Computed values

## Ti$_2$NbCo$_2$Al$_3$ (Pmm2, #25), -1.2% uniaxial strain along [100]
PET-OMat-S (machine-learned potential) results
E$_{strain}$: 0.621 meV/atom
uniaxial stress (tension positive): -1.125 GPa

## Ca$_2$ScNbO$_6$ (P4/mmm, #123)
rSCAN results
ΔH$_f$: -3.23 eV/atom

## 3R-ScCuO$_2$
PBEsol results
cell volume per atom: 12.6 A^3/atom
measured: volume 12.75 Å³/atom (diffraction)

## WC-type molybdenum mononitride (P$\bar{6}$m2, #187)
PET-OMAD-S (machine-learned potential) results
cell volume per atom: 9.9 A^3/atom
measured: MoN (P63mc): volume 10.01 Å³/atom (diffraction)

## CuSi$_2$ (I4/mcm, #140)
PET-OMat-S (machine-learned potential) results
remark: without LO-TO splitting
highest-frequency Γ mode without LO–TO splitting: 304 1/cm

## Mg$_3$ZnO$_4$ (P3m1, #156), -3% biaxial strain in the (11-20) plane
PBEsol results
strain perpendicular to the (11$\bar{2}$0) plane: 3.550 %

## MgZn$_5$S$_6$ (R3, #146)
PBEsol results
ρ$_{calc}$: 3.802 g cm⁻³
average nearest-neighbour interatomic distance: 2.330 Å
unit-cell parameter a: 6.622 Å
lattice parameter c: 18.75 Å
mean distance d$_{avg}$ of the 4 nearest atoms from the S site: 2.343 Å

## Na$_2$CaOF$_2$ (P4/mmm, #123)
PBE results
cell volume per atom: 17.0 A^3/atom

## SnGe$_4$Si (P2$_1$, #4)
r²SCAN results
remark: doubtful: the gap is so narrow that the bands may be inverted
electron band mass: 0.12 m_0

## β-chromium phosphate (Cmcm, #63)
PBE results
remark: not the ground state
reciprocal of the direction-averaged inverse hole effective mass: 2.185 m_0
max. atomic spin moment m$_s$: 3.009 μB
measured: ordered moment 2.5 μB (β, CrVO4 type, for Cr, neutron diffraction)

## 2H-silicon carbide, +1% biaxial strain in the (0001) plane
HSE06 results
computed minimum direct energy gap: 4.973 eV
measured: unstrained SiC (3C, F-43m): smallest direct gap 5.8 eV (X5v-X1c critical point transition, assigned with band calculation, reflectivity)

## tetragonal chromium monoboride
PBEsol results
cell volume per atom: 8.1 A^3/atom
measured: CrB (Cmcm): volume 8.55 Å³/atom (diffraction)